Calculated properties

At the r²SCAN+U level, La<sub>4</sub>CoO<sub>8</sub> (#65) shows a formation enthalpy of -3.1 eV/atom.
According to HSE06, zinc chromite (#227) has a calculated VBM–CBM gap of 4.6 eV.
According to HSE06, clinopyroxene magnesium metagermanate has a calculated smallest direct gap of 4.73 eV. Experiment gives MgGeO3 (Pbca) an optical gap of 5.68 eV (polycrystal, 295 K, diffuse reflectance).
According to PBEsol, rock-salt titanium(IV) carbide (along: 1 0 0) has an ideal tensile strength (ITS) of 37.0 GPa and a critical tensile strain ε<sub>c</sub> at peak stress of 20 %.
According to r²SCAN+U, SrV<sub>3</sub>O<sub>7</sub> (#59) has a formation enthalpy of -2.7 eV/atom.
According to PBEsol+DMFT at 600 K with a fixed double counting, paramagnetic, SmRh2Ge2 (I4/mmm) (remark: 4f levels left out; 4f moments left out) has an energy gap from paramagnetic DMFT of 0.0 eV, a DMFT mass enhancement of 1.07, a DMFT Sommerfeld coefficient per mole of formula units of 7.8 mJ/(mol K²), an instantaneous local moment (DFT+DMFT) of 1.202 μ_B and a long-time local moment from DMFT of 0.06 μ_B.
At the r²SCAN+rVV10 level, the Ag<sub>2</sub>HgSnSe<sub>2</sub>S<sub>2</sub>(010) surface (#7) shows an ionization potential (IP) of 5.5 eV.
At the r2SCAN level, the Zr<sub>2</sub>Rh<sub>5</sub>Ga(041) surface (#55) shows an E<sub>vac</sub> − E<sub>F</sub> of 4.5 eV.